| compound | symmetry | case | theory | remark | result | lab value |
|---|---|---|---|---|---|---|
| orthorhombic Al2O3 (alumina) | Pbcn, no. 60 | lithium interstitial defect, at the chemical potential limit most favorable to the defect | r²SCAN with HSE06 band edges | further charges may be stable | formation energy (E_F = E_g/2) 4.60 eV | - |
| monoclinic La2AgSi2 (lanthanum silver silicide) | C2/m, no. 12 | (010)-oriented surface, La2AgSi2-terminated, with La2AgSi2 beneath | r2SCAN | - | surface energy 1.2 J/m2 | - |
| monoclinic Mn3(PO4)2 (manganese(II) phosphate) | P21/c, no. 14 | - | r²SCAN+U | - | cell volume per atom 12 Å³ per atom | volume 12.00 Å³/atom (diffraction) |
| cubic Mg2GeO4 (magnesium orthogermanate) | Fd-3m, no. 227 | fluorine dopant on an oxygen site | r²SCAN with HSE06 band edges | - | E_ZPL (hole capture, initial charge 0) 4.00 eV; Franck-Condon shift d_FC for capture of a hole by a center of charge 0 1.74 eV; ⟨ħω⟩ (h⁺ capture, initial q = 0) 62 meV; lower bound to the Huang-Rhys S factor for hole capture at a centre in charge state 0 27.9; classical barrier ΔE_b for non-radiative hole capture in the 0 charge state 0.74 eV; photoluminescence peak energy for radiative recombination of a valence-band hole with the defect in charge state 0 2.27 eV | - |
| monoclinic ScTiTe4 (scandium titanium telluride) | P2/m, no. 10 | - | r²SCAN+rVV10 | - | ΔH_f -1.0 eV atom⁻¹ | - |
| zinc-blende boron phosphide | - | boron antisite on the phosphorus site, at the chemical potential limit most favorable to the defect | r²SCAN with HSE06 band edges | further charges may be stable | defect formation energy at the valence band maximum (q = -1) 3.64 eV; defect formation energy at the valence band maximum (q = -2) 4.88 eV | - |
| monoclinic hafnium oxide | P21/c, no. 14 | strontium dopant on a hafnium site complexed with a titanium dopant on a hafnium site | PBE0 | - | E_b (Sr(Hf)²⁻ + Ti(Hf)⁰ → (Sr(Hf)–Ti(Hf))²⁻, positive if bound) 0.49 eV; E_b (Sr(Hf)²⁻ + Ti(Hf)⁻ → (Sr(Hf)–Ti(Hf))³⁻, positive if bound) -0.20 eV | - |
| rhombohedral ordered Mg0.5Cd0.5O | R-3m, no. 166 | interstitial magnesium | r²SCAN with HSE06 band edges | further charges may be stable | (2+/+) defect level above the top of the valence band 2.75 eV; (2+/+) defect level below the bottom of the conduction band 0.18 eV | - |
| ZnBeTe2 | Pmn21 | Be vacancy | r²SCAN+rVV10 with HSE06 band edges | further charges may be stable | (-/2-) defect level above the top of the valence band 0.39 eV; (-/2-) defect level below the bottom of the conduction band 2.24 eV | - |
| hexagonal ZrOsGe (zirconium osmium germanide) | P-62m, no. 189 | (11-21)-oriented surface, terminated by 2 Ge, with 2 Zr beneath | r2SCAN | - | workfunction 4.2 eV | - |
| MoSi2-type Ti2Zn | I4/mmm | - | r2SCAN | - | Ti–Zn nearest-neighbor distance 2.75 Å | - |
| tetragonal ZnIn4Ga intermetallic | I422, no. 97 | (101)-oriented surface, In-terminated, with Ga beneath | r2SCAN | - | workfunction 4.1 eV | - |
| Y3ScO6 | Cmc21 | (110) surface, ending in O over YO, from the bulk band edges | HSE06 | - | ionisation energy 6.1 eV | - |
| aragonite-type lead carbonate | - | hydrogen interstitial defect, at the chemical potential limit most favorable to the defect | r²SCAN with HSE06 band edges | - | formation energy (E_F = E_g/2) 0.94 eV | - |
| CeSiO4 | I41/amd | Nb on Ce's site | DD-RSH-CAM | further charges may be stable | (+/0) defect level above the top of the valence band 3.32 eV; (+/0) defect level below the bottom of the conduction band 2.11 eV | - |
| monoclinic Ti2Pt2SnSi (titanium platinum tin silicide) | Pm, no. 6 | silicon vacancy, site 1a: 0.25 0 0.24 | r²SCAN with HSE06 band edges | further charges may be stable | no. of unpaired electrons for defect charge +1 1; no. of unpaired electrons for defect charge 0 2; no. of unpaired electrons for defect charge -3 1; no. of unpaired electrons for defect charge -4 0.00 | - |